Computed values

Ru3Sn7 (Im-3m) | r²SCAN+D4 | a-axis length 9.368 Å [measured: a = 9.351 Å (Ir3Sn7 type (D8f))]
AgPd(IO₃)₃ (P1̄, triclinic) | SCAN | atomic volume 15 Å3/atom [measured: volume = 15.61 Å³/atom (173 K, diffraction)]
mixed-valence perovskite CsAuI₃ | PBE0 | calculated Eg^dir 2.04 eV [measured: band gap = 1.31 eV (mixed-valence double perovskite, direct)]
europium hexaboride (EuB₆) (Pm3̄m, cubic) | B3LYP | isotropic shear modulus 115 GPa | isotropic Young's modulus 274 GPa | isotropic Poisson's ratio 0.195 | elastic constant C11 427 GPa | elastic constant C12 10.8 GPa | elastic constant C13 10.8 GPa [measured: C11 = 415 GPa (single crystal, 200 K, ultrasonic), C12 = 42 GPa (single crystal, 200 K, ultrasonic)]
CsCl-type TmCd | vdW-DF3-opt2 | isotropic shear modulus 29.4 GPa | isotropic Young's modulus 76.9 GPa | isotropic Poisson's ratio 0.308 | elastic constant C11 85.5 GPa | elastic constant C12 57.5 GPa | elastic constant C13 57.5 GPa
NaCl-type yttrium monosulfide | PBE+D3 | bulk modulus K 102 GPa [measured: bulk modulus = 93 GPa]
CASN (CaAlSiN₃) (Cc, monoclinic) | r²SCAN | cohesive energy per atom 5.64 eV per atom
CdCl2 (R-3m) | LDA | calculated bandgap 3.3 eV [measured: band gap = 6.4 eV (single crystal, near-normal-incidence reflectance)]
half-Heusler DyNiSb, r²SCAN-relaxed geometry | PBEsol with ACBN0's U's (remark: with no U on a p shell; 4f levels left out) | calculated bandgap 0.0 eV [measured: band gap = 0.13 eV (quoted experiment)]
AgInTe2 (I-42d) | LAK | a-axis length 6.686 Å | c-axis lattice parameter 13.071 Å [measured: a = 6.42, c = 12.59 Å (chalcopyrite, 298 K)]
praseodymium hexaboride (PrB₆) (Pm3̄m, cubic) | r²SCAN+D4 | formation energy per atom -0.6 eV per atom
hexagonal hafnium diboride | PET-OMATPES (a learned potential that was trained on r²SCAN), at its own relaxed structure and not DFT's | formation energy per atom -1.1 eV per atom [measured: formation enthalpy = -328.5 kJ/mol (298 K, fluorine bomb calorimetry)]
hexagonal InGaO₃ | rev-vdW-DF2 | atomic volume 12 Å3/atom [measured: volume = 11.42 Å³/atom (diffraction)]
β-beryllium iodide | vdW-DF2 | calculated bandgap 4.0 eV
antimonselite (antimony selenide) | vdW-DF3-opt2 | formation energy per atom -0.3 eV per atom [measured: formation enthalpy = -128 kJ/mol (at 298.15 K, by direct synthesis calorimetry)]
barium ruthenium oxide Ba₄Ru₃O₁₀ (Cmce, orthorhombic) | SCAN | Ru spin magnetic moment ms 1.08 Bohr magnetons [measured: ordered moment = 1 μB (for Ru, neutron powder diffraction)]
In₂BP₃O₁₂ (P6₃/m, hexagonal), r²SCAN-relaxed geometry | G₀W₀@PBE | calculated bandgap 7.1 eV
Sm₂Mn₃Sb₄S₁₂ (C2/m, monoclinic) | GGA-PBEsol (remark: in its own antiferromagnetic order; 4f moments left out) | magnetization M 0.0 μB per atom
europium bismuth tungsten oxide EuBiW₂O₉ (Pnma, orthorhombic) | revPBE+D3 | atomic volume 14 Å3/atom [measured: volume = 13.99 Å³/atom (293 K, diffraction)]
D024 TiPd3 (P63/mmc) | HSE | formation energy per atom -0.7 eV per atom [measured: formation enthalpy = -260 kJ/mol]
europium indium phosphide Eu₃In₂P₄ (Pnnm, orthorhombic) | r²SCAN+D3 | Eu spin magnetic moment ms 6.80 Bohr magnetons
barium manganese arsenide (BaMn₂As₂) (I4/mmm, tetragonal) | revPBE+D3 | speed of sound for longitudinal waves 4.01 km/s | vT 2.38 km/s | Debye temperature 283 K [measured: Debye temperature = 246 K (tetragonal ThCr2Si2-type, calorimetric, low-temperature heat capacity)]
1T-TiSe2 (P-3m1) | HSE06+D3, Reuss's bound, as under hydrostatic pressure | bulk modulus K 43 GPa
beta-KBiSe₂ | r²SCAN | formation energy per atom -0.9 eV per atom
germanium (Ge) | HSE06+D3 (remark: of the electrons alone, at long wavelengths) | refractive index (RI) 3.85 | n_max − n_min 0.000 [measured: refractive index = 4 (rounded)]
cadmium scandium sulfide CdSc₂S₄ (Fd3̄m, cubic) | r²SCAN+D4 | formation energy per atom -1.8 eV per atom
tetragonal sodium thioantimonate | revPBE+D3 | atomic volume 21 Å3/atom [measured: volume = 23.39 Å³/atom (diffraction)]
cubic GaV₄S₈ | BEEF-vdW | a-axis length 9.772 Å [measured: a = 9.665 Å (295 K, synchrotron powder X-ray diffraction)]
TlAsS2 (P21/c) | r²SCAN | formation energy per atom -0.3 eV per atom
silicon (Si), r²SCAN-relaxed geometry | AFQMC (remark: in a supercell of 8 atoms, carried to the infinite crystal by the RPA) | atomic volume 20 Å3/atom [measured: volume = 20.02 Å³/atom (298 K, diffraction)]
cadmium telluromolybdate (CdMoTeO₆) (P4̄2₁m, tetragonal) | PBE0 | formation energy per atom -1.5 eV per atom
gallium arsenide (GaAs) | OFR2 | ωTO(Γ) 266 cm^-1 [measured: zone-centre TO phonon = 269 cm⁻¹ (300 K, Raman)]